DFT results

We ran DFT (LDA) on LaMnSi (lanthanum manganese silicide) [#129] and found that its near-Fermi-level density of states (DOS, window half-width ≈ 0.2 eV) is 0.805 states/eV per atom, its spin polarization near the Fermi level is -69.61 % and its largest local magnetic moment (spin contribution) is 2.033 μ_B. In the lab, it shows an ordered moment of 3.27 μB (powder, for Mn, 1.4 K, neutron diffraction).

We ran DFT-PBEsol on Bi2ScS4Cl [#12] and found that its computed minimum direct energy gap is 1.893 eV.

We ran rVV10 on P4S9 [#14] and found that its harmonic mean of the directional hole effective masses is 3.150 m0.

When Co2Ru2Ni3 intermetallic [#160] is calculated with DFT-PBEsol, the heat of formation is 0.1 eV atom⁻¹.

When Ba2BiVN4 (barium bismuth vanadium nitride) [#99] (external pressure of 16 GPa) is calculated with DFT-PBEsol, the computed bandgap is 0.0 eV.

When Fe2CoPt2Ni3 intermetallic [#47] (-0.75% axial strain in the [100] direction) is calculated with DFT-PBEsol, the cell volume per atom is 12 A^3/atom.

We ran DFT-HSE06 on SrCuMnGe2 (strontium copper manganese germanide) [#119] and found that its computed bandgap is 0.0 eV.

When Y2Cu2S [P-6m2] is calculated with OFR2, the heat of formation is -0.9 eV atom⁻¹.